Computed values

Crystal; Space group; System; expt.; Functional; Remark; Result
WMoTe4; -; sheet, +1.2% biaxial strain in its plane; -; CHGNet 0.3.0 (machine-learned potential); -; "energy relative to the unstrained structure 2.138 meV atom⁻¹; average in-plane stress σ_2D (+ tensile, − compressive) 0.657 N/m"
GaAlTe2; -; two-dimensional crystal, both in-plane lattice constants changed by +0.8%; -; PBEsol+SOC; doubtful; ionization energy 5.32 eV
Ba2Sn; Pnma, #62; -; -; PET-OMAD-S (machine-learned potential); -; V/N 41.8 Å³ per atom
Mn2PtGa; Pmmm, #47; -; -; LDA; -; "density of electronic states g(E) within roughly 0.4 eV on either side of the Fermi level 0.897 states/eV per atom; maximum spin magnetic moment on a single atom 2.758 μB"
Sc3B5N8; Imm2, #44; in the unit cell of Al3B5N8; -; PBE+D3(BJ); -; "avg. NN distance r_NN 1.589 Å; average nearest-neighbor distance at the 3-coordinate Sc site 1.967 Å"
Y4Ga3BN8; Pm; -; -; HSE06@PBE; -; calculated lowest direct band-gap energy E_dir 1.502 eV
Zr2SiN4; Cc; -; -; PBE; -; average nearest-neighbor distance at the 4-coordinate Zr site 2.156 Å
LiAlCl4 (lithium aluminium chloride); P-42c, #112; -; LiAlCl4 (P21/c): volume = 24.63 Å³/atom (diffraction); PET-OMat-S (machine-learned potential); -; V/N 28.6 Å³ per atom
LuScTa2O8; P2, #3; -; -; SevenNet-l3i5 (machine-learned potential); without LO-TO splitting; top zone-centre optical mode 797 cm^-1
Hf4S7Se; R3m; -; -; HSEsol; -; calculated energy band gap 1.22 eV
CdSn2ZnO4; P4mm; at 6 GPa; -; SevenNet-0+D3(BJ) (machine-learned potential); -; V/N 13.7 Å³ per atom
AlN (aluminium nitride); Fm-3m, #225; under 6 GPa; AlN (P63mc) at ambient pressure: volume = 10.43 Å³/atom (diffraction); MEAM (force field); -; V/N 8.4 Å³ per atom
Ti3TaCo8; R3m, #160; -; -; PBEsol; doubtful; net spin moment 0.07 μ_B/atom
SnO2; P63mc; -; SnO2 (P42/mnm): band gap = 3.5 eV (approximate); LDA; -; calculated lowest direct band-gap energy E_dir 1.524 eV
Ba2SrZr2SnO9; P3m1, #156; -1% biaxial strain parallel to (0001); -; PBE; doubtful; orientationally averaged effective hole mass (harmonic average) 1.184 mₑ
Ge9Sn2Si; Cm, #8; +0.75% axial strain in the [001] direction; -; LDA; -; "unit cell dimension a 7.041 Å; lattice parameter b 12.17 Å; unit cell dimension c 7.087 Å; density 5.340 g cm⁻³; avg. NN distance r_NN 2.443 Å; minimum first-shell coordination distance d_min of Sn 2.577 Å"
In4BAl3N8; Cm, #8; -; -; PBE; -; average nearest-neighbor distance at the 4-coordinate B site 1.797 Å
Ge2Au2Te5; P-3m1, #164; -; -; rVV10; -; V/N 27.2 Å³ per atom
Pb2TiSnO6; P4/mmm; at 9 GPa; -; mBJ; doubtful; orientationally averaged effective hole mass (harmonic average) 0.581 mₑ
MoReS4; -; sheet, +1% uniaxial strain along a shortest lattice vector, other dimensions held; -; PBEsol; -; lowest q = 0 optical phonon frequency ν_opt (minus sign if imaginary) 107.6 cm^-1
Sc2InAl2N5; R-3m, #166; +2% axial strain in the [0001] direction; -; r2SCAN; -; "energy relative to the unstrained structure 6.062 meV atom⁻¹; σ_uniaxial (tensile > 0) 9.386 GPa"
HfTi2O6; C2, #5; -; -; PBEsol; -; "unit cell dimension a 10.27 Å; density 3.275 g cm⁻³; avg. NN distance r_NN 1.821 Å; β (conventional cell) 90.91 °"
In8P7As; Cm, #8; -; -; HSE06@PBE; -; calculated energy band gap 1.08 eV
SnGeSi4; Cm, #8; +1.6% axial strain in the [100] direction; -; PBEsol; -; density of electronic states g(E) within roughly 0.4 eV on either side of the Fermi level 0.050 states/eV per atom
Mo12Pt2AgAl; P2/m, #10; -; -; EAM (force field); -; lowest q = 0 optical phonon frequency ν_opt (minus sign if imaginary) 87.18 cm^-1
ZnSnN2 (zinc tin nitride); P-6m2, #187; -; -; PBE+D3; -; "density of electronic states g(E) within roughly 0.2 eV on either side of the Fermi level 0.207 states/eV per atom; mean Fermi velocity ⟨v_F⟩ 2.823 10⁵ m/s"
KIn2Cl3; Immm, #71; -; -; PBEsol; -; "density 3.374 g cm⁻³; avg. NN distance r_NN 3.113 Å; unit cell dimension a 4.422 Å; lattice parameter b 6.245 Å; unit cell dimension c 13.37 Å; average nearest-neighbor distance at the 6-coordinate In site 3.146 Å"
cubic zinc monosulfide; -; -; -; PBE+D3(BJ); doubtful: it includes the strain energy of another functional's geometry; E − E(P3m1) -1.09 meV atom⁻¹
LaIrP; I41md, #109; -0.75% biaxial strain parallel to (110); -; r2SCAN; -; V/N 20.5 Å³ per atom
Sr2RuO2S2; Imm2; +1% biaxial strain in the (001) plane; -; PBEsol; -; "energy relative to the unstrained structure 2.249 meV atom⁻¹; mean in-plane stress σ_∥ (positive = tensile) 2.102 GPa"
vacancy-ordered double perovskite Cs2PbCl6; Fm-3m; +2.25% uniaxial strain along [111], other dimensions held; -; PBE; doubtful; orientationally averaged effective hole mass (harmonic average) 2.213 mₑ
C54 TiSi2; Fddd; +2% biaxial strain in the (001) plane, other dimensions held; -; MACE-MPA-0 (machine-learned potential); -; "energy relative to the unstrained structure 10.15 meV atom⁻¹; mean in-plane stress σ_∥ (positive = tensile) 5.732 GPa"